Simulation summary

| compound | symmetry | system | lab value | theory | remark | ω<sub>max</sub>(Γ) [cm-1] |
|---|---|---|---|---|---|---|
| Cs<sub>3</sub>AgGe<sub>4</sub> | Pmmn, #59 | - | - | GGA-PBEsol | without LO-TO splitting | 267 |
| Fr2NaLiS2 | P-4m2 | - | - | PET-MAD-S 1.6 (machine-learned potential) | without LO-TO splitting | 285 |
| EuCu<sub>2</sub>Al | R-3m, #166 | - | - | SevenNet-l3i5 (machine-learned potential) | without LO-TO splitting | 301 |
| Hf<sub>2</sub>SnV<sub>2</sub>S<sub>10</sub> | P-3m1, #164 | - | - | rVV10 | without LO-TO splitting | 361 |
| C10H4Br2N4S4 | P21/c | - | - | rVV10 | without LO-TO splitting | 3140 |
| C8H9NSe | P-1 | at 0.5 GPa | - | r2SCAN+D3(BJ) | without LO-TO splitting | 3234 |
| CO<sub>2</sub> | Cmce, #64 | external pressure of 2 GPa | CO2 (alpha-CO2 (cubic), Pa-3): highest zone-centre phonon 2344 cm⁻¹ (film, 65 K, infrared transmission spectroscopy) | DFT-LDA | without LO-TO splitting | 2399 |
| W<sub>2</sub>RuPt<sub>9</sub> | P4/mmm, #123 | - | - | HSE06 hybrid DFT | without LO-TO splitting | 185 |
| TaWCo9Cu | R3m | - | - | GGA-PBEsol | without LO-TO splitting | 286 |
| BaMgTe<sub>2</sub> | P4/mmm, #123 | - | - | PET-OMAD-S (machine-learned potential) | without LO-TO splitting | 155 |
| ordered Mg<sub>0.5</sub>Cd<sub>0.5</sub>BeTe<sub>2</sub> | P3m1, #156 | - | - | PET-OMat-S (machine-learned potential) | without LO-TO splitting | 464 |
| SnZn<sub>4</sub>Te<sub>5</sub> | R-3m, #166 | - | - | PET-OMAD-S (machine-learned potential) | without LO-TO splitting | 153 |
| BaGe<sub>4</sub>O<sub>9</sub> | P321, #150 | (11-20) plane strained biaxially by -1.6% | - | r2SCAN meta-GGA | without LO-TO splitting | 921 |
| V<sub>6</sub>PdSn | P3, #143 | - | - | PET-OMAD-S (machine-learned potential) | without LO-TO splitting | 273 |
| Sc<sub>4</sub>IrCoFe<sub>2</sub> | R-3m, #166 | - | - | MACE-MPA-0 (machine-learned potential) | without LO-TO splitting | 218 |
| Sr<sub>3</sub>Al<sub>3</sub>Ge<sub>2</sub>TaO<sub>14</sub> | P321, #150 | - | - | SevenNet-0+D3(BJ) (machine-learned potential) | without LO-TO splitting | 840 |
| Ge<sub>5</sub>C<sub>3</sub> | P-43m, #215 | - | - | GGA-PBEsol | without LO-TO splitting | 611 |
| Ti<sub>4</sub>HfSiN<sub>2</sub> | P-6m2, #187 | - | - | PET-OMat-S (machine-learned potential) | without LO-TO splitting | 559 |
| EuPd<sub>6</sub>Bi | Cmmm, #65 | - | - | SevenNet-l3i5 (machine-learned potential) | without LO-TO splitting | 146 |
| Sn5S3Se2 | Immm | - | - | GGA-PBEsol | without LO-TO splitting | 206 |
| Gd4PtHg2Ga | Pmmm | - | - | HSE06 hybrid DFT | without LO-TO splitting | 149 |
| YbPt<sub>3</sub>B<sub>2</sub> | P6/mmm, #191 | - | - | PET-OMat-S (machine-learned potential) | without LO-TO splitting | 518 |
| Ti<sub>3</sub>Pt<sub>4</sub>Bi<sub>4</sub> | I-42m, #121 | - | - | PET-OMAD-S (machine-learned potential) | without LO-TO splitting | 245 |
| Sc<sub>3</sub>Ir<sub>2</sub>Hg<sub>3</sub> | P-62m, #189 | - | - | GGA-PBEsol | without LO-TO splitting | 266 |
| Mg6TiO8 | Fm-3m | +2% uniaxial strain along [001] | - | PET-OMAD-S (machine-learned potential) | without LO-TO splitting | 639 |
| MgCd<sub>5</sub>S<sub>4</sub>Te<sub>2</sub> | P3m1, #156 | - | - | BEEF-vdW | without LO-TO splitting | 357 |
| La<sub>3</sub>Cu<sub>2</sub>O<sub>7</sub> | I4/mmm, #139 | - | - | CHGNet 0.3.0 (machine-learned potential) | without LO-TO splitting | 583 |
| ordered K<sub>0.25</sub>Cs<sub>0.75</sub>I | Cmmm, #65 | - | - | GGA-PBEsol | without LO-TO splitting | 90 |
| Cd<sub>5</sub>ZnSe<sub>3</sub>Te<sub>3</sub> | P3m1, #156 | - | - | PET-MAD-S 1.6 (machine-learned potential) | without LO-TO splitting | 216 |
| MgLa2Co2 | Cmmm | - | - | SevenNet-l3i5 (machine-learned potential) | without LO-TO splitting | 223 |
| Zr4NbN5 | R-3m | - | - | PET-OMat-S (machine-learned potential) | without LO-TO splitting | 505 |
| CoPtPd<sub>2</sub> | Pmmm, #47 | - | - | EAM (force field) | without LO-TO splitting | 238 |